First-principles data

Co<sub>6</sub>Y<sub>12</sub>Te (space group Im-3); DFT-r2SCAN; volume 24.4 Å³ per atom
RuY<sub>2</sub> (space group Pnma), spin polarisation off; DFT-r2SCAN; calculated band gap 0.00 eV
CoAs2 (space group P21/c); r²SCAN+rVV10; density 7.62 g/cm³; energy above competing phases -30 meV/atom; cohesive energy 4.01 eV/atom [experimental value: density 7.477 g/cm³ (Co-safflorite, monoclinic, 299 K, X-ray cell volume)]
Mg3CdSe4 (space group Pmn21), (230) surface; DFT-r2SCAN; surface energy 0.46 J/m²
Cd4TeSe3 (space group Pmm2); DFT-r2SCAN; shear modulus 15 GPa; Young's modulus 41 GPa
GaNb<sub>3</sub>Si (201) surface (space group Cmmm); DFT-r2SCAN; work function 4.38 eV
Lu2ZrO5 (space group Cmcm); an estimate of Ce³⁺'s light (PBEsol ΔSCF and a learned potential's force constants); estimated Stokes shift of Ce³⁺ 0.23 eV; estimated width of each of Ce³⁺'s two emission bands at 300 K 211 meV
V<sub>2</sub>Ti (space group I4/mmm); DFT-r2SCAN; volume 15.4 Å³ per atom
Sc4SnN3 (space group P63/mmc), (10-10) surface; DFT-r2SCAN (remark: on (10−10), next to Sc); energy of H2's fragments side by side in r2SCAN -0.04 eV
WFe2 (space group P63/mmc), (11-21) surface; DFT-r2SCAN; surface energy 2.98 J/m²
W<sub>7</sub>YS<sub>16</sub> (space group R3m); HSE06+D3; formation energy -0.85 eV per atom
Cu<sub>3</sub>Pt<sub>4</sub> (space group R3); r²SCAN+rVV10; bulk modulus 233 GPa